Computed values

In2AlP2As [#156] (-4.5% (0001) biaxial strain) was studied in r2SCAN meta-GGA, where its volume equals 23.1 Å³/atom. SrMgAl4 [#191] (uniaxial [11-20] strain of +2%) was studied in r2SCAN meta-GGA, where its lattice constant c equals 7.304 Å and its longest distance from Sr to its first shell of neighbours equals 3.652 Å. W2GeP [P4mm] was studied in HSEsol, where its computed band gap equals 0.00 eV. Within HSE12s, SrInClBr2 [#11] (+1.2% (001) biaxial strain) is found to have a computed band gap of 3.64 eV. CrB-type scandium monosilicide [#63] was studied in HSEsol, where its volume equals 17.6 Å³/atom. Sn3GeO8 [#47] was studied in PET-OMAD-S (machine-learned potential) (remark: without LO-TO splitting), where its top optical phonon equals 785 cm-1. Ba2AuIn3 [#8] was studied in HSE06 hybrid DFT, where its volume equals 31.3 Å³/atom. Within vdW-DF3-opt1, CuHg2InSe4 [#8] (remark: without LO-TO splitting) is found to have a top optical phonon of 199 cm-1. Sn3S5Se [#157] (+1.5% (0001) biaxial strain) was studied in rVV10 (remark: without LO-TO splitting), where its top optical phonon equals 293 cm-1. Within r2SCAN+D3(BJ), Hf2SnS3Se3 [#156] (-3% (0001) biaxial strain) is found to have an energy relative to the unstrained cell of 22.78 meV/atom and a mean in-plane stress, positive in tension of -5.339 GPa. Within HSE06 hybrid DFT, Zr8Pt2AgAu [I4/mmm] (-2.4% biaxial strain in the (100) plane, other dimensions held) is found to have a computed band gap of 0.00 eV. Within HSE06 hybrid DFT, Y2NiSi [#38] is found to have a density of states within about 0.2 eV of the Fermi level of 0.429 states/eV per atom, a mean Fermi velocity of 3.338 10⁵ m/s, a shear modulus (Hill average) of 41.04 GPa, a Young's modulus (Hill average) of 105.0 GPa, a Poisson's ratio (Hill average) of 0.279 and a longitudinal speed of sound in a polycrystal of 5.102 km/s. GeSi5C5Sn [#156] (+1.6% (0001) biaxial strain) was studied in r2SCAN meta-GGA (remark: without LO-TO splitting), where its top optical phonon equals 870 cm-1. platinum digermanide (PtGe2) [#225] was studied in SCAN, where its volume equals 17.5 Å³/atom. Experimentally, PtGe2 (Pnnm) has a volume of 17.39 Å³/atom (diffraction). TiFeIrGa [#216] was studied in SOGGA, where its computed band gap equals 0.00 eV. Within DFT (PBEsol), orthorhombic TiPd martensite is found to have a volume of 15.1 Å³/atom. When TiPd (Pm-3m) is measured, the volume is 16.08 Å³/atom (diffraction). Within DFT (PBEsol), Ti4C2SSe [#187] is found to have a density of states within about 0.2 eV of the Fermi level of 0.266 states/eV per atom, a shear modulus (Hill average) of 138.4 GPa, a Young's modulus (Hill average) of 332.8 GPa, an elastic constant C11 of 343.3 GPa, an elastic constant C12 of 96.98 GPa and an elastic constant C13 of 109.2 GPa. Within evGW0@r2SCAN, calcium pyrotantalate (Ca2Ta2O7) [#12] is found to have a computed smallest direct gap of 7.053 eV. Within HSE12s, La5SbP4 [#71] is found to have a density of states within about 0.2 eV of the Fermi level of 0.063 states/eV per atom. Within PET-OMat-S (machine-learned potential), Sr2Ir3Rh [#166] (remark: without LO-TO splitting) is found to have a top optical phonon of 181 cm-1. Cu2SnSiO6 [#25] (+0.75% shear deformation between [100] and [010]) was studied in DFT (PBEsol) (remark: not the ground state; doubtful: it relaxed to a cell whose proportions differ from the given one's by over 8%), where its largest spin moment on one atom equals 0.608 μB, its energy relative to the unstrained cell equals 0.052 meV/atom and its shear stress equals 0.185 GPa. Within r2SCAN meta-GGA, Cu2PSe4 [#121] is found to have a density of states within about 0.2 eV of the Fermi level of 0.842 states/eV per atom. Y2PdAuAl4 [#38] was studied in PET-OMat-S (machine-learned potential) (remark: without LO-TO splitting), where its top optical phonon equals 347 cm-1. MoIr2Al [#123] was studied in HSE06 hybrid DFT, where its computed band gap equals 0.00 eV. KY2NbO6 [R3] was studied in OFR2, where its volume equals 14.4 Å³/atom. Cs3RbAu2P2 [#6] (-1.5% (001) biaxial strain) was studied in DFT-LDA, where its computed band gap equals 0.60 eV. Mg5Se2Te3 [I-4m2] (-1.6% uniaxial strain along [001]) was studied in DFT (PBEsol), where its energy relative to the unstrained cell equals 0.399 meV/atom and its uniaxial stress, positive in tension equals -0.256 GPa. Within r2SCAN meta-GGA, Ti2CuAl5 [#123] is found to have a volume of 15.4 Å³/atom. Within DFT (PBEsol), SnGePb4 [P3m1] is found to have a density of states within about 0.4 eV of the Fermi level of 0.272 states/eV per atom, a shear modulus (Hill average) of 11.76 GPa, a Young's modulus (Hill average) of 31.70 GPa, an elastic constant C11 of 52.53 GPa, an elastic constant C12 of 25.08 GPa and an elastic constant C13 of 24.92 GPa. Within DFT (PBEsol), CuAlTe2 [I-42d] (+3% biaxial strain in the (100) plane) (remark: without LO-TO splitting) is found to have a top optical phonon of 309 cm-1. Within PET-OMAD-S+D3(BJ) (machine-learned potential), BiSbSTe2 [#8] is found to have an energy of formation of -0.24 eV/atom. Within r2SCAN+rVV10, TaTiGe [#189] (remark: doubtful: the average over energy may be far from the value at the Fermi level itself, and can even change the other way) is found to have a density of states within about 0.2 eV of the Fermi level of 0.700 states/eV per atom.